TM run on Nb4W5Mo (space group P4/mmm) finished: density of states within about 0.2 eV of the Fermi energy = 0.517 states/eV per atom
DFT-PBEsol run on SrTe3 (space group P-42_1m), at p = 1 GPa finished: mean atomic volume = 30.3 Å3/atom
DFT-PBEsol run on RbMnBiCl6 (space group P312) (remark: doubtful) finished: hole effective mass (harmonic mean over directions) = 4.158 m_e
DFT-PBEsol run on CuCdGaS3 (space group Cc), P1 ordered phase, 71% dissimilar pairs finished: mean atomic volume = 20.2 Å3/atom
MS-B86bl run on Al4MnPd5 (space group P4/mmm) (remark: not the ground state) finished: magnetic moment = 0.45 μB per atom
SG4 run on Y3Os2Au (space group P4/mmm) finished: K0 = 121 GPa
PET-MAD-S 1.6+D3(BJ) (machine-learned potential) run on Ag2BiSbS2Cl4 (space group Amm2) finished: mean atomic volume = 23.6 Å3/atom
MACE-MPA-0 (machine-learned potential) run on Ge3SSe3Te2 (space group Cm) (remark: doubtful: it includes the strain energy of another functional's geometry) finished: heat of formation = -0.07 eV per atom
rVV10 run on C18H18Br2N2O2 (space group P-1) finished: lowest zone-center optical phonon frequency (negative if imaginary) = 35.82 cm^-1
SevenNet-l3i5 (machine-learned potential) run on Ni5AuIn2 (space group I4/mmm) finished: K0 = 136 GPa
MACE-MPA-0 (machine-learned potential) run on Ag3BiO4 (space group P-43m) (remark: without LO-TO splitting) finished: highest-frequency Γ mode without LO–TO splitting = 430 cm^-1
DFT-HSE06 run on Hg7O3Cl2 (space group Pbcm), +2% biaxial strain in the (001) plane finished: calculated energy band gap = 1.85 eV
DFT-r2SCAN run on anatase-type SnO2 (space group I4_1/amd) finished: heat of formation = -1.78 eV per atom; vs measured: SnO2 (rutile, P42/mnm): formation enthalpy -138.8 kcal/mol, or -2.006 eV/atom
DFT-PBEsol run on K4HgP2 (space group R-3m), biaxially strained by +1% in the (11-20) plane, cell otherwise fixed finished: strain energy Es = 0.917 meV/atom, mean biaxial stress (tension positive) = 0.443 GPa
DFT-r2SCAN run on W3Mo4 (space group I4/mmm) finished: arithmetic mean of the Voigt and Reuss shear moduli = 137.5 GPa, VRH Young's modulus = 356.6 GPa, elastic modulus C11 = 510.4 GPa, elastic modulus C12 = 188.7 GPa, elastic modulus C13 = 178.6 GPa, elastic modulus C33 = 517.1 GPa
CHGNet 0.3.0 (machine-learned potential) run on D019 Fe3Ga (space group P63/mmc), -3% biaxial strain in the (0001) plane, other dimensions held finished: strain energy Es = 15.42 meV/atom, mean biaxial stress (tension positive) = -6.896 GPa
DFT (LDA) run on TiNi2Zn (space group P4/mmm) finished: K0 = 201 GPa
AM05 run on CaLaFe4Ge4 (space group P4/mmm) finished: magnetic moment = 0.90 μB per atom
DFT-PBEsol run on CoMn2Ni6 (space group C2/m), constrained to the CoPd2Ni6 lattice finished: density of states within about 0.2 eV of the Fermi energy = 1.327 states/eV per atom, spin polarization P close to the Fermi level = -22.99 %, largest atomic spin magnetic moment = 3.109 Bohr magnetons
DFT-PBEsol run on Fe4CuPd2Ni (space group P4/mmm) finished: calculated density = 9.539 g/cm3, average nearest-neighbor distance = 2.531 Å, a-axis lattice constant = 5.104 Å, cell length c = 3.732 Å, ⟨d⟩ from the Cu site to its 12 NNs = 2.595 Å
GFN1-xTB (tight binding) run on Ti6O (space group P-31c) finished: mean atomic volume = 15.8 Å3/atom; vs measured: volume 15.49 Å³/atom (diffraction)
HSEsol+SOC run on ordered Sc2Cd0.5Zn0.5Cu (space group R-3m), (0001) plane strained biaxially by +1.5% finished: density of states within about 0.2 eV of the Fermi energy = 0.566 states/eV per atom, strain energy Es = 4.934 meV/atom, mean biaxial stress (tension positive) = 2.771 GPa
HSE06+BSE run on HfGeO4 (space group I41/a), +2.25% shear strain between [110] and [001] finished: ground-state direct-exciton binding energy = 0.447 eV, first bright exciton energy EX = 5.930 eV, refractive index at 589 nm including excitonic effects = 2.106
BEEF-vdW run on Co4Pd3Ni3 (space group P3m1) (remark: doubtful: it includes the strain energy of another functional's geometry) finished: heat of formation = 0.11 eV per atom